- BN (space group Fmm2): HSE06+D3 volume 9 Å³ per atom [lab value: BN (F-43m): volume 5.91 Å³/atom (diffraction)]
- ThOSe (space group P4/nmm): r2SCAN meta-GGA volume 19 Å³ per atom [lab value: volume 18.88 Å³/atom (100 K, diffraction)]